DFT results

formula & symmetry & case & experiment & theory & remark & result \\
\hline
SrB2MnO6 & R-3 & - & - & r²SCAN & - & largest local spin magnetic moment μ$_{spin}$ 2.671 μ_B \\
Ti-Ta-Al compound Ti$_4$TaAl$_5$ & P2/m & (110) slab, film 5.2 angstroms in thickness & - & r2SCAN+SOC & - & D(E) averaged from about 0.2 eV below to about 0.2 eV above E$_F$ 1.176 states/eV per atom \\
Mg-Y-Au compound MgYAu$_2$ & P4/mmm & - & - & GGA-PBEsol & - & volume 19.9 A^3/atom \\
Yb-Gd-In compound YbGd$_2$In$_3$ & P-3m1 & - & - & HSE & doubtful: it includes the strain energy of another functional's geometry & enthalpy of formation -0.48 eV atom⁻¹ \\
Pt-Ag compound Pt$_5$Ag$_3$ & Cmmm & neutral Pt antisite on the Ag site ($\mathrm{Pt_{Ag}}$) (next to 4 Ag and 8 Pt), simulation box of 32 atoms & - & r2SCAN+SOC & - & D(E) averaged from about 0.4 eV below to about 0.4 eV above E$_F$ 0.824 states/eV per atom \\
corundum-type Ti2O3 & R-3c & Hf substituting for Ti, 1 in 16 & - & r2SCAN+SOC & - & substitutional energy 0.06 eV \\
indium aluminum phosphide (In$_3$Al$_2$P$_5$) & C2/m & (010) slab, film 5.6 angstroms in thickness & - & HSE & doubtful: this k-mesh is coarse for a metal & workfunction 4.66 eV \\
LaScI$_2$Br$_2$ & Pm & - & - & rVV10 & - & bulk elastic modulus 21 GPa \\
Ag-Cu-Ga compound AgCuGa$_4$ & P4/mmm & (101) slab, film 3.4 angstroms in thickness & - & HSE & doubtful: it includes the strain energy of another functional's geometry & surface energy γ 0.67 J m⁻² \\
In$_4$Bi$_2$SeS & F222 & - & - & GGA-PBEsol & - & volume 26.6 A^3/atom \\
Au-Ag-In compound AuAgIn & I4mm & - & - & GGA-PBEsol & - & enthalpy of formation -0.12 eV atom⁻¹ \\
Zr$_3$NiAuCuAl$_3$ & P3 & neutral B interstitial ($\mathrm{B_{i}}$), simulation box of 27 atoms & - & GGA-PBEsol & - & D(E) averaged from about 0.4 eV below to about 0.4 eV above E$_F$ 0.537 states/eV per atom \\
Hg2Zn3Se3Te2 & R3m & (11-20) surface, 6.3 Å film & - & r²SCAN & - & ionization potential 5.57 eV \\
CaMo$_2$Ge$_2$C & P4/mmm & B substitutional on C ($\mathrm{B_{C}}$), site fraction 1/4 & - & GGA-PBEsol & - & substitutional energy -0.03 eV \\
L21 HfCu$_2$Al & - & neutral Al-site vacancy ($\mathrm{V_{Al}}$), simulation box of 32 atoms & - & HSE12s & - & D(E) averaged from about 0.4 eV below to about 0.4 eV above E$_F$ 0.261 states/eV per atom \\
Ti2TeSe6 & C2/m & - & - & HSE06+D3(BJ) & - & calculated energy gap 0.46 eV \\
TaC & I4/mmm & P substituting for C, under -1.6% of biaxial strain in the (001) plane, 1 in 16 & - & GGA-PBEsol & - & D(E) averaged from about 0.4 eV below to about 0.4 eV above E$_F$ 0.289 states/eV per atom \\
Ca$_4$N$_2$ClI & R-3m & - & - & PET-OMAD-S (machine-learned potential) & - & enthalpy of formation -1.51 eV atom⁻¹ \\
stannite Cu2CdGeSe4 & I-42m & Mg substituting for Ge, 1 in 5 & undoped Cu2CdGeSe4 (I-42m): band gap = 1.29 eV (300 K) & HSE & - & calculated maximum bandgap in the neighbourhood of the Fermi energy 0.845 eV; calculated E$_{gap}$ (HOMO-LUMO) 0.000 eV \\
titanium tantalum niobium carbide (TiTa$_4$NbC$_6$) & Pmm2 & Hf substitutional on Ti ($\mathrm{Hf_{Ti}}$), site fraction 1/4 & - & HSE & - & D(E) averaged from about 0.4 eV below to about 0.4 eV above E$_F$ 0.259 states/eV per atom \\
In$_4$Al$_7$GeAs$_{10}$Sb$_2$ & Cm & long dopant–dopant distance & - & PET-OMat-S (machine-learned potential) & - & pair interaction energy (negative = attractive) -0.011 eV \\
W-Pt-Ni compound WPt$_3$Ni & C2/c & - & - & BEEF-vdW & doubtful: it includes the strain energy of another functional's geometry & enthalpy of formation -0.20 eV atom⁻¹ \\
SrZnOTe (100) & Cmc2$_1$ & film 10.6 angstroms in thickness & - & HISS & - & conduction band minimum below the vacuum level 2.21 eV \\
Y$_5$TeSe$_5$ & C2/m & - & - & r²SCAN & - & D(E) averaged from about 0.4 eV below to about 0.4 eV above E$_F$ 0.342 states/eV per atom \\